Computed values

- Ni₇Rh (Fm3̄m), biaxial ε_∥ = -0.8%, (001) plane: PBEsol strain energy 1.394 meV atom⁻¹, average in-plane normal stress (+ tensile, − compressive) -2.391 GPa
- Cd₂PdY₃ (P4/mmm): PET-OMat-S (machine-learned potential) mean atomic volume 24.7 Å³/atom
- HfO2 (P42/nmc): PBEsol theoretical E_g 4.59 eV [measured: HfO2 (monoclinic, P21/c): band gap = 5.8 eV]
- Cd₃S₂Te (Cm), Cm atomic arrangement: HSE06 energy relative to the Imm2 ordering 0.005 meV atom⁻¹
- wurtzite BeO, +3.6% [112̄0]/[11̄00] shear strain: TASK theoretical E_g 9.91 eV [measured: unstrained BeO (wurtzite, P63mc): band gap = 10.6 eV]
- AgEuTeF (P4/nmm): r2SCANh theoretical E_g 1.39 eV
- CuMnO2 (P-1), -2% uniaxial strain along [100]: mBJ theoretical E_g 1.23 eV
- Al₂CoPt₂MnTi₂ (C222), C222 atomic arrangement: PET-OMat-S (machine-learned potential) mean atomic volume 13.9 Å³/atom